Simulation summary

Cs$_{2}$RbScF$_{6}$ (cesium rubidium scandium fluoride) (Fm$\bar{3}$m)
functional: HSE06
calculated energy gap: 8.65 eV

Sc$_{2}$InS (scandium indium sulfide) (R$\bar{3}$m)
functional: HSE06
calculated energy gap: 0.00 eV

Ti-Ir-Bi compound Ti₆IrBi (Pm3̄), at 1.5 GPa
functional: HSE06
calculated energy gap: 0.00 eV

chalcopyrite MgSiP$_{2}$ (I$\bar{4}$2d), under uniaxial strain of -3% in the [110] direction
functional: B1WC
calculated energy gap: 2.17 eV
observed: unstrained MgSiP2 (chalcopyrite, I-42d): band gap 2.34 eV (UV-vis-NIR transmittance)

chalcopyrite CdSiP$_{2}$, under uniaxial strain of -2.4% in the [110] direction
functional: HSE06
calculated energy gap: 2.10 eV
observed: unstrained CdSiP2 (chalcopyrite, I-42d): band gap 2.2 eV (0 K)

C$_{2}$H$_{6}$Cd (P2$_{1}$/c)
functional: vdW-DF3-opt2
calculated energy gap: 3.64 eV

intermetallic Sr$_{2}$In$_{2}$Bi (Cmmm)
functional: HSE06
calculated energy gap: 0.00 eV

HfTa$_{2}$Ge$_{2}$ (hafnium tantalum germanide) (P4/mbm), uniaxial strain ∥ [110]: +2%, transverse dimensions constant
functional: r2SCAN
calculated energy gap: 0.00 eV